crystal & space group & case & theory & remark & result & measured \\
\hline
MgPt$_2$In & I4/mmm, tetragonal & - & DFT-PBEsol & - & lowest optical phonon at the zone centre (negative if imaginary) 82.44 cm⁻¹ & - \\
HfGe$_2$ (hafnium digermanide) & Cmcm, orthorhombic & -4.5% (010) biaxial strain & DFT (LDA) & - & density of states within about 0.2 eV of the Fermi level 0.295 states/eV per atom; energy relative to the unstrained cell 63.64 meV/atom; mean in-plane stress, positive in tension -14.32 GPa & - \\
Mg$_2$Si$_2$GeO$_8$ & C2, monoclinic & - & MACE-MPA-0+D3(BJ) (machine-learned potential) & - & shear modulus (Hill average) 68.95 GPa; Young's modulus (Hill average) 182.9 GPa; Poisson's ratio (Hill average) 0.326; longitudinal speed of sound in a polycrystal 8.066 km/s; transverse speed of sound in a polycrystal 4.097 km/s; elastic Debye temperature 645.6 K & - \\
BaBeSbH & P3m1 & - & DFT-r2SCAN & - & energy of formation -0.75 eV/atom & - \\
TaTiSi2 & Pmn21 & on the lattice of ZrTiSi2 & DFT-HSE06 & - & theoretical band gap 0.00 eV & - \\
CuAl$_2$ (copper dialuminide) & P2/m, monoclinic & - & GAM & - & volume 14.3 Å³/atom & CuAl2 (I4/mcm): volume 14.96 Å³/atom (diffraction) \\
Sn$_2$PtSe$_6$ & P-31m, trigonal & +1.5% equibiaxial strain in (0001), other strain components zero & DFT-HSE06 & - & theoretical band gap 1.46 eV & - \\
La$_2$Pd$_2$GeAs & P-6m2, hexagonal & pressure: 2 GPa & r2SCAN+D3(BJ)-ATM+SOC & - & volume 22.1 Å³/atom & - \\
ordered Sn$_{0.5}$Si$_2$Ge$_{0.5}$C$_2$ & Cm, monoclinic & - & N12 & - & density of states within about 0.2 eV of the Fermi level 0.086 states/eV per atom & - \\
YPb2BiO6 & C2/m & on the lattice of YPb2SbO6 & MGGAC & - & theoretical smallest direct gap 2.403 eV & - \\
Pb$_7$Sn$_3$ & C2/m, monoclinic & +2% (001) biaxial strain & DFT-HSE06 & - & density of states within about 0.2 eV of the Fermi level 0.457 states/eV per atom; mean in-plane stress, positive in tension 1.470 GPa & - \\
HfMoGe & Pnma, orthorhombic & -0.5% (010) biaxial strain & SevenNet-0 (machine-learned potential) & without LO-TO splitting & top optical phonon 239 cm-1 & - \\